Simulation summary

crystal; symmetry; system; method; volume [Å3/atom]; lab value
Ga2InP2Sb; Imm2; -; DFT (PBEsol); 24.3; -
paratellurite (TeO2); -; -; revTPSS; 14.7; volume = 14.66 Å³/atom (diffraction)
AlGaSb2; P3m1; -; PET-OMat-S (machine-learned potential); 30.2; -
AuCs2SbBr6; P4/mmm; -; DFT (PBEsol); 34.3; -
LaCuSTe; P21/c; -0.75% biaxial strain in the (010) plane; DFT (r2SCAN); 23.5; unstrained LaCuSTe (P21/c): volume = 23.46 Å³/atom (153 K, diffraction)
AlMo6Ti; Pm-3; -3% strain applied along the [111] axis; EAM (force field); 16.2; -
Sn2NbScF6; Amm2; -; r2SCAN+rVV10; 15.8; -
SnMgN2; Ima2; -; PBE+D3; 17.2; -
PbGe; F-43m; -; PET-MAD-S 1.6 (machine-learned potential); 32.3; -
VOCl3; P4_2/mnm; under 1.5 GPa; PET-MAD-S 1.6+D3(BJ) (machine-learned potential); 19.0; -
In4N3Cl3; Cm; -1% biaxial strain parallel to (001); DFT (PBE); 22.1; -
Ga3InS4; P3m1; -; PBE+D3(BJ); 22.6; -